compound	space group	system	functional	remark	result	lab value
trigonal Zn$_3$SeTe$_2$(11$\bar{2}$0) surface	P3m1	6.3 Å thin film	HSE06@PBE	-	IP 5.88 eV	-
hexagonal Ca-Ga compound CaGa$_2$	P6$_3$/mmc	V$_{\mathrm{Ga}}^{0}$ defect, in the gallium-rich limit, using a cell of 24 atoms	PET-OMat-S (machine-learned potential)	-	formation energy E$_f$ 1.55 eV	-
trigonal scandium copper indium oxide ScCu$_2$InO$_4$	P$\bar{3}$m1	-	HSEsol	-	calculated maximum gap around the Fermi energy 2.055 eV; calculated highest occupied to lowest unoccupied eigenvalue gap 2.055 eV	-
hexagonal SiC(10$\bar{1}$0) surface	P6$_3$/mmc	10.0 Å thin film	PBE+D3(BJ)	-	density of states within about 0.2 eV of the Fermi energy 0.449 states/eV per atom	-
orthorhombic TaMo$_3$S$_6$Se$_2$	Imm2	V$_{\mathrm{Se}}^{0}$ defect, 24-site supercell	GFN1-xTB (tight binding)	-	density of states within about 0.4 eV of the Fermi energy 0.373 states/eV per atom	-
C15 TaV$_2$	-	H$_{\mathrm{i}}^{0}$ defect, 24-site supercell	r2SCAN+SOC	-	density of states within about 0.4 eV of the Fermi energy 1.130 states/eV per atom	-
cubic beryllium iron cobalt silicide BeFeCoSi	F$\bar{4}$3m	-	SevenNet-0 (machine-learned potential)	-	longitudinal sound velocity v$_l$ (polycrystalline) 6.666 km/s; transverse elastic wave velocity in the polycrystal 3.048 km/s; θ$_D$ from elastic constants 479.1 K	-
hcp Zr	-	-	MACE-MPA-0 (machine-learned potential)	-	atomic volume 23.5 Å³ per atom	volume = 23.28 Å³/atom (diffraction)
cubic Ta-Mo-Co compound Ta$_2$MoCo	Fm$\bar{3}$m	-	GGA-PBEsol	-	unit-cell parameter a 6.240 Å; crystallographic density D$_x$ 14.13 g cm⁻³; ⟨d$_{NN}$⟩ 2.702 Å; closest atom–atom distance 2.702 Å	-
rhombohedral ordered PbS$_{0.8}$Se$_{0.2}$(11$\bar{2}$0) surface	R$\bar{3}$m	4.2 Å thin film	MS2	-	conduction band minimum below the vacuum level 3.04 eV	-
Zr3Ta4C7	C2/m	-	rev-vdW-DF2	-	density of states within about 0.4 eV of the Fermi energy 0.285 states/eV per atom	-
monoclinic tantalum niobium oxide TaNbO$_5$	Pm	Nb$_{\mathrm{Ta}}^{0}$ defect, 28-site supercell	GGA-PBE	-	mean outward NN displacement Δr around the defect 0.001 Å; maximum change in position of a host atom 0.038 Å	-
Mo3SSe5	Cm	sheet, 2 layers	HSE06@PBE	doubtful	conduction band minimum below the vacuum level 3.37 eV	-
NaBiF4(11-20)	R-3m	thickness t = 8.0 Å	rSCAN	-	IP 6.70 eV	-
tetragonal ordered Sc$_{0.5}$Al$_{0.5}$N(110) surface	P4/mmm	15.0 Å thin film	r²SCAN	-	IP 3.75 eV	-
delafossite CuAlO$_2$	R$\bar{3}$m	-	GGA-PBEsol	-	unit-cell parameter a 2.851 Å; c-axis length 16.93 Å	a = 2.86 Å (delafossite, X-ray diffraction)
3R-WS2	R3m	In substituting for W, 1 in 16	GGA-PBE	doubtful: it includes the strain energy of another functional's geometry	ΔE$_{sub}$ 5.20 eV	-
Mo2TeSSe2	-	sheet	GLLB-SC	-	directional harmonic mean hole mass ⟨1/m$_h$*⟩⁻¹ 0.616 m₀	-
WMoGe2Si2	Cm	neutral Si vacancy (next to 5 Ge, 3 Mo and 2 W), 36-atom cell	r²SCAN	-	density of states within about 0.4 eV of the Fermi energy 0.316 states/eV per atom	-
cubic Sr$_2$ZnTeO$_6$	Fm$\bar{3}$m	-	GGA-PBE	doubtful: the gap is so narrow that the bands may be crossed or inverted	calculated electronic band gap 0.11 eV	Sr2ZnTeO6 (C2/m): band gap = 4.14 eV (powder, 298 K, diffuse reflectance)
zinc-blende AlP	F-43m	-	revPBE+D3	-	atomic volume 20.5 Å³ per atom	-
trigonal Ag$_5$HgSbO$_6$	P$\bar{3}$1c	V$_{\mathrm{Ag}}^{0}$ defect (3-fold site), 26-atom simulation cell, with respect to the elemental phases	r2SCAN+rVV10	doubtful: it includes the strain energy of another functional's geometry	formation energy E$_f$ 1.45 eV	-
orthorhombic AgMg$_2$GaSe$_2$S$_2$	Pmn2$_1$	-	PET-MAD-S 1.6 (machine-learned potential)	-	G$_{Hill}$ 18.45 GPa; VRH-averaged elastic modulus E 49.74 GPa; ω$_{max}$(Γ) of the simulation cell 351.9 cm⁻¹; formation energy referenced to the Pmn21 phases of AgMg$_2$GaS$_4$ and AgMg$_2$GaSe$_4$ -0.804 meV/atom; Voigt-Reuss-Hill Poisson ratio ν$_{VRH}$ 0.348; longitudinal sound velocity v$_l$ (polycrystalline) 4.503 km/s	-
t-ZrO$_2$	-	-	HSE06@PBE	-	calculated electronic band gap 6.06 eV	band gap = 5.8 eV (tetragonal)